Computed values

Task: estimate the QSGW result for α-GeTe.
Answer: minimum direct band gap (QSGW) 1.01 eV

Q: What does QSGW give for CuAu-ordered GaAlAs2 [P-4m2]?
A: The minimum direct band gap (QSGW) is 2.43 eV.

Task: estimate the QSGW result for BaAg2SiS4 [I222].
Answer: minimum direct band gap (QSGW) 3.26 eV
As measured, BaAg2SiS4 (I-42m) has a smallest direct gap of 2.7 eV (powder, diffuse reflectance).

Q: What does QSGW give for Sn2O3 [R-3, #148]?
A: The minimum direct band gap (QSGW) is 4.84 eV.

Q: What does QSGW give for CaAl2Si2-type Mg2BaAs2?
A: The minimum direct band gap (QSGW) is 2.83 eV.

Task: estimate the QSGW result for ScSe2 [C2/m, #12].
Answer: minimum direct band gap (QSGW) 2.40 eV

Task: estimate the QSGW result for MgCa2O3 [P-3m1, #164].
Answer: minimum direct band gap (QSGW) 8.29 eV

Task: estimate the QSGW result for Te2O5 [P21].
Answer: minimum direct band gap (QSGW) 4.92 eV

Q: What does QSGW give for Ca3BN3 [P4/mmm, #123]?
A: The minimum direct band gap (QSGW) is 2.51 eV.

Q: What does QSGW give for MgZn3Se4 [I-42m]?
A: The minimum direct band gap (QSGW) is 3.73 eV.

Q: What does QSGW give for wollastonite (CaSiO3) [P-1]?
A: The minimum direct band gap (QSGW) is 9.83 eV.

Task: estimate the QSGW result for BiGeTe3 [R-3, #148].
Answer: minimum direct band gap (QSGW) 1.07 eV

Task: estimate the QSGW result for Zn(NH3)CO3 [Pna21].
Answer: minimum direct band gap (QSGW) 9.04 eV

Q: What does QSGW give for Y2CS [R-3m]?
A: The minimum direct band gap (QSGW) is 0.92 eV.

Q: What does QSGW give for Sn3O4 [P2_1/c, #14]?
A: The minimum direct band gap (QSGW) is 3.83 eV.

Task: estimate the QSGW result for BeCd3S4 [I-42m, #121].
Answer: minimum direct band gap (QSGW) 3.63 eV

Task: estimate the QSGW result for SnCdNa2S4 [I-4, #82].
Answer: minimum direct band gap (QSGW) 4.38 eV

Task: estimate the QSGW result for In2GeTe [I-42d, #122].
Answer: minimum direct band gap (QSGW) 0.61 eV

Task: estimate the QSGW result for Hg2Cd2ZnSe5 [I-4m2].
Answer: minimum direct band gap (QSGW) 1.22 eV